Task: estimate the GW (G0W0@r2SCAN) result for thortveitite-type scandium pyrogermanate (C2/m).
Answer: computed widest DOS gap near the Fermi level EF 6.845 eV and computed HOMO-LUMO gap 6.845 eV

Q: What does PBEsol give for Co₂Ga₈Mn (Cmmm)?
A: The ΔEf is -0.2 eV/atom.

Q: What does PBEsol give for the (100) surface of ScZrIn (I4mm) (8.2 Å film)?
A: The E_vac − EF is 3.2 eV.

Task: estimate the AM05 result for the (11-20) surface of BaOsF6 (R-3) (3.7 Å film) (remark: doubtful: it includes the strain energy of another functional's geometry).
Answer: surface energy 0.3 J m-2

Q: What does r²SCAN give for a neutral vacancy on the Ti sublattice (V_Ti) (12-fold site) in B₂Ti₃ (P4/mbm) (30-atom cell)?
A: The average outward movement of the atoms coordinating the defect site is -0.011 Å and the displacement d_max of the most displaced host atom is 0.153 Å.

Task: estimate the HSE06 result for MnB2 (P6/mmm).
Answer: maximum spin magnetic moment on a single atom 3.305 μ_B
When it is measured, the ordered moment is 2.6 μB (powder, for Mn, neutron diffraction).

Task: estimate the r2SCAN0 result for Be substituting for Mg in MgZn3S4 (I-42m) (1 in 4).
Answer: computed widest DOS gap near the Fermi level EF 4.717 eV and computed HOMO-LUMO gap 4.717 eV
In experiments on Zn0.75Mg0.25S (alloy, P63mc), the band gap is 3.95 eV (film, 300 K, optical transmission).

Q: What does r2SCAN+rVV10 give for Ru substituting for Te in InSiTe3 (P-31m) (16.7% Ru)?
A: The mean dopant–nearest-neighbour distance is 2.293 Å and the volume change per atom is -16.17 %.

Task: estimate the MACE-MPA-0+D3(BJ) (machine-learned potential) result for the (110) surface of BeHgS₂ (I4̄2d) (7.7 Å film).
Answer: surface energy 0.6 J m-2

Q: What does LDA give for Ag₂AlGaS₄ (I4̄)?
A: The atomic volume is 20 Å3/atom.

Task: estimate the mBEEF result for C₂OZr₄ (C2/m) (remark: doubtful: it includes the strain energy of another functional's geometry).
Answer: ΔEf -1.4 eV/atom

Task: estimate the r²SCAN result for O substituting for N in HfZr2N (R-3m) (1 in 7).
Answer: lattice parameter a 3.236 Å, unit cell dimension c 23.61 Å, average nearest-neighbor distance at the 6-coordinate dopant site 2.317 Å and volume change per atom -0.107 %

Q: What does LDA give for Sb substituting for Ti in HfTiS2Se2 (P2/m) (1 in 4)?
A: The electronic DOS in a window of about ±0.4 eV centered on the Fermi energy is 0.266 states/eV per atom.

Task: estimate the PBEsol result for the (0001) surface of Fe₂MnNi₂ (R3̄m) (12.0 Å film).
Answer: net spin moment 1.7 Bohr magnetons per atom

Task: estimate the HSE06 result for the (100) surface of La₂MgY (C2/m) (10.5 Å film) (remark: doubtful: it includes the strain energy of another functional's geometry).
Answer: surface energy 0.8 J m-2

Task: estimate the r²SCAN result for the (100) surface of InAl4P2As3 (Imm2) (8.0 Å film).
Answer: EA 4.1 eV

Task: estimate the HSE06 result for Pt₃Si₈Ti₄Zr (Pm).
Answer: electronic DOS in a window of about ±0.4 eV centered on the Fermi energy 0.359 states/eV per atom

Q: What does PET-OMat-S (machine-learned potential) give for NiV (P4/nmm)?
A: The elastic constant C44 is 97.83 GPa and the ν_VRH is 0.350.

Task: estimate the HSE06 result for the (11-20) surface of LaYS2 (R-3m) (3.9 Å film) (remark: doubtful).
Answer: electronic DOS in a window of about ±0.2 eV centered on the Fermi energy 0.676 states/eV per atom

Task: estimate the PBEsol result for the (112̄0) surface of Ga₄N₃P (R3m) (5.0 Å film).
Answer: E_vac − E_VBM 5.2 eV

Q: What does r²SCAN give for the (010) surface of Ni₅Si (Cmmm) (5.1 Å film)?
A: The net spin moment is 0.3 Bohr magnetons per atom.

Task: estimate the optB88-vdW result for Mg2AgInSe4 (I-42m).
Answer: Hill shear modulus 13.09 GPa, E_VRH 35.97 GPa, elastic constant C11 59.46 GPa, elastic constant C12 44.91 GPa, elastic constant C13 41.71 GPa and elastic constant C33 54.34 GPa

Q: What does HSE06 give for the (101̄0) surface of Al₃NiSc₃Si₂ (P6̄2m) (5.7 Å film) (remark: doubtful: it includes the strain energy of another functional's geometry)?
A: The surface energy is 1.5 J m-2.

Task: estimate the LDA result for the (100) surface of MgPd₂ (Pnma) (10.9 Å film).
Answer: electronic DOS in a window of about ±0.2 eV centered on the Fermi energy 0.412 states/eV per atom